First-principles data

formula & space group & method & remark & result & experimental value \\
\hline
niobium pentoxide & No. 12 & HSE06 & - & ν$_{H}$ 0.330; v$_{L}$ (polycrystal) 5.295 km/s; isotropic aggregate V$_{S}$ 2.667 km/s; Θ$_{D}$ (elastic) 341.9 K & Nb2O5 (P2/m): Poisson's ratio = 0.32 (polycrystal, 295 K, sonic resonance) \\
Zr$_{3}$Zn$_{2}$O & No. 213 & PBEsol & - & ν$_{H}$ 0.272; v$_{L}$ (polycrystal) 5.710 km/s; isotropic aggregate V$_{S}$ 3.193 km/s; Θ$_{D}$ (elastic) 422.8 K & - \\
perovskite cesium calcium hydride & - & HSE06 & - & ν$_{H}$ 0.177; v$_{L}$ (polycrystal) 4.151 km/s; isotropic aggregate V$_{S}$ 2.600 km/s; Θ$_{D}$ (elastic) 316.0 K & - \\
La3BiTe2 & C2/m & PET-OMAD-S (machine-learned potential) & - & ν$_{H}$ 0.366; v$_{L}$ (polycrystal) 3.211 km/s; isotropic aggregate V$_{S}$ 1.476 km/s; Θ$_{D}$ (elastic) 153.5 K & - \\
LiGaSeS & No. 24 & PBEsol & - & ν$_{H}$ 0.311; v$_{L}$ (polycrystal) 4.341 km/s; isotropic aggregate V$_{S}$ 2.273 km/s; Θ$_{D}$ (elastic) 271.8 K & - \\
Pb2HfNbO6 & Fm-3m & MACE-MPA-0 (machine-learned potential) & - & ν$_{H}$ 0.352; v$_{L}$ (polycrystal) 5.048 km/s; isotropic aggregate V$_{S}$ 2.414 km/s; Θ$_{D}$ (elastic) 334.4 K & - \\
BNbO4 & F-43m & PBEsol & - & ν$_{H}$ 0.379; v$_{L}$ (polycrystal) 8.409 km/s; isotropic aggregate V$_{S}$ 3.711 km/s; Θ$_{D}$ (elastic) 473.6 K & - \\
L12 Fe$_{3}$Ni & - & PBEsol & - & ν$_{H}$ 0.255; v$_{L}$ (polycrystal) 5.681 km/s; isotropic aggregate V$_{S}$ 3.257 km/s; Θ$_{D}$ (elastic) 491.0 K & - \\
Ag$_{2}$AlGaSSe$_{3}$ & No. 1 & PBEsol & - & ν$_{H}$ 0.342; v$_{L}$ (polycrystal) 3.767 km/s; isotropic aggregate V$_{S}$ 1.847 km/s; Θ$_{D}$ (elastic) 216.5 K & - \\
IrIn$_{2}$ & No. 225 & LDA & - & ν$_{H}$ 0.384; v$_{L}$ (polycrystal) 3.962 km/s; isotropic aggregate V$_{S}$ 1.720 km/s; Θ$_{D}$ (elastic) 210.3 K & - \\
MnCrIr6 & P-6m2 & r2SCAN & - & ν$_{H}$ 0.271; v$_{L}$ (polycrystal) 5.081 km/s; isotropic aggregate V$_{S}$ 2.848 km/s; Θ$_{D}$ (elastic) 393.8 K & - \\
Ta$_{3}$Pd & No. 223 & PBEsol & - & ν$_{H}$ 0.319; v$_{L}$ (polycrystal) 4.679 km/s; isotropic aggregate V$_{S}$ 2.413 km/s; Θ$_{D}$ (elastic) 313.2 K & - \\
cubic YMn₃Ga₄O₁₂ & Im3̄ & HSE06 & not the ground state & ν$_{H}$ 0.286; v$_{L}$ (polycrystal) 7.798 km/s; isotropic aggregate V$_{S}$ 4.272 km/s; Θ$_{D}$ (elastic) 660.1 K & - \\
sodium & No. 229 & AM05 & - & ν$_{H}$ 0.344 & Poisson's ratio = 0.34 (bcc, 298 K, annealed) \\
Sc5AgSe8 & F-43m & PET-OMat-S (machine-learned potential) & - & ν$_{H}$ 0.385; v$_{L}$ (polycrystal) 4.174 km/s; isotropic aggregate V$_{S}$ 1.808 km/s; Θ$_{D}$ (elastic) 205.9 K & - \\
ZrMnCu$_{4}$ & No. 216 & PBEsol & - & ν$_{H}$ 0.311; v$_{L}$ (polycrystal) 5.270 km/s; isotropic aggregate V$_{S}$ 2.758 km/s; Θ$_{D}$ (elastic) 387.0 K & - \\
cubic Ba₂YSnO₆ & Fm3̄m & r2SCAN & - & ν$_{H}$ 0.286 & - \\
Co$_{3}$PtAl$_{4}$ & No. 229 & r2SCAN & - & ν$_{H}$ 0.263; v$_{L}$ (polycrystal) 6.240 km/s; isotropic aggregate V$_{S}$ 3.540 km/s; Θ$_{D}$ (elastic) 508.0 K & - \\
double perovskite Ba2NiMoO6 & Fm-3m & r2SCAN+rVV10 & - & ν$_{H}$ 0.275; v$_{L}$ (polycrystal) 6.175 km/s; isotropic aggregate V$_{S}$ 3.443 km/s; Θ$_{D}$ (elastic) 486.6 K & - \\
Cr$_{2}$Pd$_{3}$Pt$_{5}$ & No. 6 & r2SCAN & not the ground state & ν$_{H}$ 0.361; v$_{L}$ (polycrystal) 4.335 km/s; isotropic aggregate V$_{S}$ 2.020 km/s; Θ$_{D}$ (elastic) 275.0 K & - \\
LiMoOsAl & No. 216 & PBEsol & - & ν$_{H}$ 0.286; v$_{L}$ (polycrystal) 5.855 km/s; isotropic aggregate V$_{S}$ 3.206 km/s; Θ$_{D}$ (elastic) 445.9 K & - \\
Fe2Co7Si3 & Immm & PBEsol & - & ν$_{H}$ 0.381; v$_{L}$ (polycrystal) 6.211 km/s; isotropic aggregate V$_{S}$ 2.719 km/s; Θ$_{D}$ (elastic) 416.2 K & - \\
Cr3Si-type V$_{3}$Pt & - & HSE03 & - & ν$_{H}$ 0.289; v$_{L}$ (polycrystal) 6.181 km/s; isotropic aggregate V$_{S}$ 3.366 km/s; Θ$_{D}$ (elastic) 469.0 K & - \\
NaAg$_{3}$ZrS$_{4}$ & No. 215 & MACE-MPA-0 (machine-learned potential) & - & ν$_{H}$ 0.310; v$_{L}$ (polycrystal) 3.550 km/s; isotropic aggregate V$_{S}$ 1.862 km/s; Θ$_{D}$ (elastic) 209.0 K & - \\